Calculated properties

Compound; Symmetry; expt.; Method; Bulk modulus [GPa]
mercury selenide; #62; HgSe (zinc blende, F-43m): bulk modulus = 51.6 GPa (high-pressure elastic constant measurement); r2SCAN+rVV10; 24